| Compound | Symmetry | Case | Functional | Result | lab value |
|---|---|---|---|---|---|
| M-fergusonite lutetium orthoniobate | - | cadmium substitutional on lutetium (CdLu), site fraction 1/4 | DFT (r2SCAN) | a-axis length 7.086 Å; unit cell dimension b 10.86 Å; lattice parameter c 5.072 Å; avg. dopant–NN distance (8 neighbors) 2.386 Å; ΔV_atom/V_atom 0.906 % | - |
| tetragonal YNiAl5 | #123 | hafnium substitutional on yttrium (HfY), dopant: Hf, 25% | DFT (r2SCAN) | a-axis length 4.173 Å; lattice parameter c 6.759 Å; avg. dopant–NN distance (12 neighbors) 2.910 Å; ΔV_atom/V_atom -1.982 % | - |
| In4GaP3Sb2 | F222 | Sn substituting for Sb, 1 in 6 | DFT (r2SCAN) | a-axis length 6.012 Å; unit cell dimension b 6.013 Å; lattice parameter c 30.98 Å; avg. dopant–NN distance (4 neighbors) 2.760 Å; ΔV_atom/V_atom -0.091 % | - |
| HfN | P63/mmc | C substituting for N, 1 in 16 | DFT (r2SCAN) | a-axis length 3.181 Å; lattice parameter c 10.66 Å; avg. dopant–NN distance (6 neighbors) 2.256 Å; ΔV_atom/V_atom 0.461 % | - |
| OsOBr2 | Immm | - | r2SCAN+D3(BJ) | a-axis length 3.771 Å; unit cell dimension b 3.714 Å; lattice parameter c 11.97 Å; mass density 7.252 g cm⁻³; average nearest-neighbor distance 2.197 Å; mean Br–neighbor distance (2 nearest neighbors) 2.536 Å | - |
| Pt6NiZn2 | Fmmm | - | DFT (PBEsol) | a-axis length 3.867 Å; unit cell dimension b 11.19 Å; lattice parameter c 11.68 Å; mass density 17.88 g cm⁻³; average nearest-neighbor distance 2.619 Å; minimum atomic pair distance r_min 2.607 Å | - |
| zirconium chloronitride (ZrNCl) | - | carbon substitutional on nitrogen (CN) in a sheet, site fraction 1/8 | DFT (r2SCAN) | a-axis length 3.544 Å; unit cell dimension b 4.147 Å; thickness t measured between outermost atomic centres 5.667 Å; avg. dopant–NN distance (4 neighbors) 2.173 Å; change in the in-plane area per atom 0.550 % | - |
| hexagonal Pt2Cu | #194 | - | DFT (r2SCAN) | a-axis length 2.718 Å; lattice parameter c 13.32 Å; mass density 17.67 g cm⁻³; average nearest-neighbor distance 2.637 Å; minimum atomic pair distance r_min 2.637 Å | - |
| triclinic CoPtSe4 | #1 | - | r2SCAN+rVV10 | a-axis length 8.035 Å; unit cell dimension b 8.053 Å; lattice parameter c 8.803 Å; mass density 8.272 g cm⁻³; average nearest-neighbor distance 2.397 Å; mean Co–neighbor distance (6 nearest neighbors) 2.378 Å | - |
| trigonal HfNb2Mo3N6 | #149 | tungsten substitutional on niobium (WNb) (site 2 of 2), site fraction 1/6 | DFT (r2SCAN) | a-axis length 5.030 Å; lattice parameter c 5.754 Å; avg. dopant–NN distance (6 neighbors) 2.193 Å; ΔV_atom/V_atom -0.425 % | - |
| tetragonal BaAuIn2Ge | #107 | - | DFT (r2SCAN) | a-axis length 4.714 Å; lattice parameter c 11.69 Å | - |
| tetragonal CuIn2 | #142 | - | DFT (r2SCAN) | a-axis length 6.344 Å; lattice parameter c 24.07 Å | - |
| monoclinic HfGaF5 | #15 | titanium substitutional on hafnium (TiHf), site fraction 1/4 | DFT (PBEsol) | a-axis length 9.368 Å; unit cell dimension b 7.527 Å; lattice parameter c 7.913 Å; avg. dopant–NN distance (6 neighbors) 1.883 Å; ΔV_atom/V_atom -2.461 % | - |
| cubic PtGaSi | #216 | - | DFT (r2SCAN) | a-axis length 5.845 Å | - |
| Fe3Ni5 | Cmmm | Cu substituting for Fe (next to 4 Fe and 8 Ni), 1 in 12 | DFT (r2SCAN) | a-axis length 7.021 Å; unit cell dimension b 7.103 Å; lattice parameter c 3.534 Å; avg. dopant–NN distance (12 neighbors) 2.503 Å; ΔV_atom/V_atom -0.043 % | - |
| YbAu4 | C2/m | In substituting for Au, 1 in 24 | DFT (r2SCAN) | a-axis length 9.427 Å; unit cell dimension b 4.290 Å; lattice parameter c 6.662 Å; avg. dopant–NN distance (12 neighbors) 3.028 Å; ΔV_atom/V_atom 0.697 % | - |
| monoclinic AuSbTe | #15 | - | hybrid DFT (HSE06) | a-axis length 12.00 Å; unit cell dimension b 4.697 Å; lattice parameter c 12.50 Å; mass density 8.722 g cm⁻³; average nearest-neighbor distance 2.713 Å; cell angle beta (conventional cell) 105.1 deg | a = 11.947, b = 4.481, c = 12.335 Å (single crystal, single-crystal X-ray diffraction, on the paper's own axes) |
| monoclinic In3Ga5P7As | #8 | cadmium substitutional on gallium (CdGa) (site 2 of 5), site fraction 1/10 | DFT (r2SCAN) | a-axis length 27.27 Å; unit cell dimension b 3.987 Å; lattice parameter c 6.942 Å; avg. dopant–NN distance (4 neighbors) 2.533 Å; ΔV_atom/V_atom 1.269 % | - |
| trigonal Pd2Te3 | #164 | - | DFT (r2SCAN) | a-axis length 4.114 Å; lattice parameter c 16.14 Å; mass density 8.364 g cm⁻³; average nearest-neighbor distance 2.748 Å; minimum atomic pair distance r_min 2.727 Å | - |
| tetragonal ScAl2Si | #123 | tin substitutional on aluminum (SnAl), site fraction 1/16 | DFT (r2SCAN) | a-axis length 3.945 Å; lattice parameter c 4.333 Å; avg. dopant–NN distance (12 neighbors) 3.007 Å; ΔV_atom/V_atom 2.179 % | - |
| LaAg3Sb2 | P-3m1 | - | DFT (r2SCAN) | a-axis length 4.685 Å; lattice parameter c 7.551 Å; mass density 8.168 g cm⁻³; average nearest-neighbor distance 2.920 Å; minimum atomic pair distance r_min 2.834 Å | - |
| orthorhombic Ti5Te | #65 | - | DFT (r2SCAN) | a-axis length 4.018 Å; unit cell dimension b 13.18 Å; lattice parameter c 4.007 Å | - |
| monoclinic CdHgZn2Te4 | #8 | - | DFT (r2SCAN) | a-axis length 16.59 Å; unit cell dimension b 4.461 Å; lattice parameter c 7.766 Å | - |
| Cs2HgI4 | P21 | - | DFT (PBEsol) | a-axis length 7.809 Å; unit cell dimension b 8.339 Å; lattice parameter c 10.86 Å | - |